C6H12N10O3 (P-1): theory against experiment

Volume: calculated: r2SCAN+rVV10 9.08 Å³/atom | measured: 9.40 Å³/atom (296 K, diffraction)